When NiYP (P63/mmc) is calculated with HSE06 hybrid DFT, the cell volume per atom is 17 Å^3/atom.
When YGa2Ge2 (P-3m1) is calculated with r2SCAN meta-GGA, the cell volume per atom is 21 Å^3/atom.
When delafossite AlAgO2 (R-3m) (under biaxial strain of -0.8% in the (0001) plane) is calculated with PET-MAD-S 1.6+D3(BJ) (machine-learned potential), the cell volume per atom is 11 Å^3/atom. Measurements on unstrained AlAgO2 (P63/mmc) find a volume of 11.09 Å³/atom (diffraction).
When SnAlPt (F-43m) is calculated with DFT-LDA, the cell volume per atom is 19 Å^3/atom.
We ran r2SCAN meta-GGA on rock-salt TaO and found that its cell volume per atom is 11 Å^3/atom. Measurements on it find a volume of 10.50 Å³/atom (diffraction).
When Ni2ZrSi2 (I4/mmm) (external pressure of 10 GPa) is calculated with SevenNet-0 (machine-learned potential), the cell volume per atom is 13 Å^3/atom. Experimentally, Ni2ZrSi2 (I4/mmm) at ambient pressure has a volume of 13.61 Å³/atom (diffraction).
We ran HSE06+D3(BJ) on InB2N2P (P3m1) (remark: doubtful: it relaxed to a cell whose proportions differ from the given one's by over 8%) and found that its cell volume per atom is 11 Å^3/atom.
We ran SOGGA11 on Ga4Al3P3Sb4 (R3m) and found that its cell volume per atom is 25 Å^3/atom.
When Co2Al2Si (P-3m1) (+1% uniaxial strain along [0001]) is calculated with vdW-DF3-opt2, the cell volume per atom is 13 Å^3/atom.
When NbKO2 (R3m) is calculated with vdW-DF3-opt2, the cell volume per atom is 13 Å^3/atom.
We ran Stillinger-Weber (force field) on Hg2Cd3Se3Te2 (Cm) and found that its cell volume per atom is 30 Å^3/atom.
When PbRhHfLi (F-43m) is calculated with DFT (PBEsol), the cell volume per atom is 17 Å^3/atom.
When Heusler Ni2MnSb is calculated with r2SCAN meta-GGA, the cell volume per atom is 14 Å^3/atom. Measurements on Ni2MnSb (Fm-3m) find a volume of 13.50 Å³/atom (diffraction).
When Cd2Si2PSb2As (C2) is calculated with SG4, the cell volume per atom is 26 Å^3/atom.
We ran HSE06+D3 on AgNCO (P21/m) (under biaxial strain of +2% in the (001) plane) and found that its cell volume per atom is 16 Å^3/atom. When unstrained AgNCO (P21/m) is measured, the volume is 14.89 Å³/atom (diffraction).
We ran WC on PtCs2S2 (Immm) and found that its cell volume per atom is 28 Å^3/atom.